Simulation summary

LiLaYC3O9F (P3m1) was studied in TASK (remark: doubtful), where its electron band mass equals 3.00 m_0.

Within r2SCAN, orthorhombic HfSiGe₂O₈ (Cmmm, #65) is found to have an electron band mass of 0.36 m_0.

Within PBEsol, tetragonal BeZn₃Te₄ (I4̄2m, #121) is found to have a ⟨ε_∞⟩ of 8.630, a directionally averaged long-wavelength refractive index of 2.938 and a n_e − n_o of -0.014.

1T-tantalum disulfide (+1.2% biaxial strain in the (0001) plane) was studied in r2SCAN, where its mean density of states in a window of roughly ±0.2 eV centred on E_F equals 0.586 states/eV per atom and its mean Fermi velocity ⟨v_F⟩ equals 4.705 10⁵ m/s.

MnNbAl (P63/mmc) was studied in HSE06, where its formation energy equals -0.19 eV/atom.

Within optPBE-vdW, orthorhombic Sc₃AlSi₂ (Immm, #71) (remark: without LO-TO splitting) is found to have a top zone-centre optical mode of 358 cm-1.

monoclinic BaSr₂MgTe₄ (P2/m, #10) was studied in PBEsol, where its lowest optical-branch frequency at the BZ center (negative for an imaginary mode) equals 40.84 cm-1, its ⟨ε_∞⟩ equals 7.009 and its directionally averaged long-wavelength refractive index equals 2.647.

CsCl-type YAl was studied in LDA, where its mean density of states in a window of roughly ±0.2 eV centred on E_F equals 0.329 states/eV per atom and its mean Fermi velocity ⟨v_F⟩ equals 5.405 10⁵ m/s.

γ-indium monoselenide (+3% uniaxial strain along [1-100]) was studied in r2SCAN+D3(BJ), where its calculated smallest direct gap equals 0.591 eV. In experiments on unstrained InSe (rhombohedral, R3m), the smallest direct gap is 1.35 eV.

Within PBEsol, orthorhombic NbRu₂ (Immm, #71) is found to have a volume per atom of 14.8 Å³/atom.

Within r2SCAN+SOC, HgTlInSnI4 (Cm) is found to have a volume per atom of 39.0 Å³/atom.

trigonal Cs₂LiInCl₆ (P3̄m1, #164) was studied in r2SCAN-L, where its directionally averaged hole effective mass (harmonic mean) equals 1.966 m_0.

Within LDA, cubic Pd₃Pb (Pm3̄m, #221) is found to have a volume per atom of 16.0 Å³/atom. Measurements on it find a volume of 16.16 Å³/atom (diffraction).

Li2ZnSiS2Se2 (C2) was studied in r2SCAN, where its electron band mass equals 0.25 m_0.

trigonal CoNiCuAl₂ (P3m1, #156) (+4.5% shear strain between [0001] and [1-100]) was studied in PBEsol, where its mean density of states in a window of roughly ±0.2 eV centred on E_F equals 0.569 states/eV per atom, its strain-induced change in total energy equals 4.154 meV atom⁻¹ and its shear stress τ equals 2.320 GPa.

Within r2SCAN, SrAl3Si (I4mm) is found to have a ρ_ab (phonon-limited, 300 K) of 14.31 uOhm cm, a ρ_ph(300 K) along c of 61.86 uOhm cm, an electron-phonon coupling strength λ of 0.444 and an electron mean free path at room temperature of 8.838 nm.

tetragonal CaLaSe₂ (P4/mmm, #123) was studied in LDA, where its elastic stiffness c13 equals 18.68 GPa, its elastic stiffness c33 equals 169.9 GPa, its elastic stiffness c44 equals 22.99 GPa, its isotropic Poisson ratio (VRH) equals 0.269, its longitudinal acoustic velocity (polycrystalline average) equals 4.731 km s⁻¹ and its polycrystalline transverse sound velocity equals 2.659 km s⁻¹.

Within PBEsol+D3, orthorhombic Sr₃SSe₂ (Immm, #71) is found to have a volume per atom of 28.2 Å³/atom.

Within PBEsol, rhombohedral TiSiC₂ (R3m, #160) is found to have a directionally averaged long-wavelength refractive index of 3.645.

rhombohedral Ga₅N₂As₃ (R3m, #160) was studied in HSE06, where its volume per atom equals 18.0 Å³/atom.

tetragonal Rb₂AuBr (P4/mmm, #123) was studied in HSE06, where its volume per atom equals 36.7 Å³/atom.

rhombohedral Ta₂W₄Nb (R3̄m, #166) was studied in PBEsol, where its bulk modulus K equals 267 GPa.

Within PET-MAD-S 1.6 (machine-learned potential), CaAuSi3 (I4mm) is found to have a volume per atom of 18.4 Å³/atom.

wurtzite magnesium selenide (P6₃mc, #186) (-4.5% biaxial strain in the (10-10) plane) was studied in PBEsol, where its strain-induced change in total energy equals 19.68 meV atom⁻¹ and its mean biaxial stress (tension positive) equals -2.615 GPa.